We ran PBEsol on ordered In0.4Al0.6P (space group #44) (+1% biaxial strain in the (100) plane) (remark: doubtful) and found that its static dielectric constant κ is 12.
We ran PBEsol on ordered Mg0.4Zn0.6O (space group #160) (-1.5% biaxial strain in the (11-20) plane) and found that its calculated direct band gap is 1.161 eV. In experiments on Mg0.4Zn0.6O (alloy, wurtzite, P63mc), the optical gap is 4.35 eV (film, 298 K, direct-gap plot, excitonic edge, barrier layer, optical transmittance).
When the tantalum vanadium carbide TaVC (space group #156) is calculated with PBE, the E_form is -0.5 eV per atom.
When the hafnium titanium vanadium nitride HfTi2V3N6 (space group #12) (-1% uniaxial strain along [001]) is calculated with PET-OMAD-S (machine-learned potential), the energy relative to the unstrained structure is 1.527 meV/atom and the σ (uniaxial, tension positive) is -5.365 GPa.
We ran PET-OMAD-S (machine-learned potential) on Cu3Se2Te (space group P3m1) (-1% biaxial strain in the (0001) plane) and found that its volume is 20 Å3/atom.
We ran LDA on YAs3O8 (space group Cm) (remark: doubtful: it includes the strain energy of another functional's geometry) and found that its E_form is -1.9 eV per atom.
When half-Heusler ScPtSb is calculated with PBEsol (remark: without LO-TO splitting), the highest phonon wavenumber at q = 0 (without LO–TO splitting) is 228 cm^-1.
When the gallium indium nitride GaIn5N6 (space group #156) is calculated with PBE0, the calculated E_gap is 1.4 eV.
When the Cd-Ag compound CdAg (space group #221) (on the lattice of MgAg) is calculated with LAK (remark: doubtful), the Fermi-surface average of vF is 15.03 10⁵ m/s.
We ran HSE06@PBE on Mg2SnSiN4 (space group I-4) (-1% biaxial strain in the (001) plane) and found that its calculated E_gap is 3.4 eV.
We ran PBE on Si2GeN4 (space group #11) (+3.6% shear strain between [100] and [010]) and found that its mean nearest-neighbour (NN) spacing is 1.757 Å, its minimum first-shell coordination distance d_min of N is 1.741 Å and its distance from nitrogen to the furthest atom in its first coordination sphere is 1.866 Å.
When In5Bi3 (space group I4/mcm) (at 2 GPa) is calculated with r2SCAN, the volume is 28 Å3/atom.
We ran PBE+D3(BJ) on the tungsten sulfide WS2 (space group #194) and found that its lattice parameter a is 3.154 Å, its c is 12.13 Å, its density ρ is 7.882 g/cm³, its mean nearest-neighbour (NN) spacing is 2.407 Å and its minimum nearest-neighbour distance for W is 2.407 Å. Experiment gives WS2 (P63/mmc) a = 3.154 Å (2H) and a density of 7.5 g/cm³ (C7).
We ran TPSS on Au and found that its C44 is 41.17 GPa, its Hill-averaged Poisson ratio is 0.427, its polycrystalline longitudinal sound velocity is 3.375 km s⁻¹, its S-wave velocity of the polycrystalline material is 1.205 km s⁻¹ and its θD from elastic constants is 157.1 K. Experiment gives Au (Fm-3m) a C44 of 42 GPa (fcc, 298 K), a Poisson's ratio of 0.44 (polycrystal, 295 K), a longitudinal speed of sound of 3.24 km/s (approximate), a transverse speed of sound of 1190 m/s (fcc) and a Debye temperature of 165 K (low-temperature value).
We ran PBE on a 2D sheet of V2MoReSeS7 (on the lattice of W2MoReSeS7) (remark: doubtful) and found that its conduction band minimum below the vacuum level is 5.2 eV.
When the yttrium scandium tantalum oxide YScTa2O8 (space group #3) (+1.6% uniaxial strain along [010]) is calculated with PBEsol, the volume is 12 Å3/atom.
We ran TPSS on Sb2Se8I (space group #97) (remark: doubtful: it includes the strain energy of another functional's geometry) and found that its E_form is 0.0 eV per atom.
We ran PBE on CaBe2CS (space group #156) (+3.6% biaxial strain in the (0001) plane, other dimensions held) and found that its energy relative to the unstrained structure is 22.39 meV/atom and its average of the two in-plane principal stresses (tension taken as positive) is 7.152 GPa.
When Ga4P2AsSb (space group Cm) is calculated with PBEsol, the bulk modulus K is 69 GPa.
When the magnesium cadmium zinc oxide MgCdZnO3 (space group #156) is calculated with MACE-MPA-0 (machine-learned potential), the lowest q = 0 optical phonon frequency ν_opt (minus sign if imaginary) is 31.16 cm^-1.
When LiCrAsI (space group P3m1) is calculated with PBE (remark: doubtful: the gap is so narrow that the bands may be crossed or inverted), the calculated E_gap is 0.0 eV.
When ZnSiN2 (space group #187) is calculated with r2SCAN, the density of states within about 0.2 eV of the Fermi energy is 0.256 states/eV per atom and the Fermi-surface average of vF is 5.130 10⁵ m/s.
We ran PBE0 on the lead tungsten oxide PbWO5 (space group #6) (on the lattice of HfWO5) and found that its calculated E_gap is 3.5 eV.
We ran LDA on PbSi4C5 (space group #160) and found that its calculated direct band gap is 0.953 eV.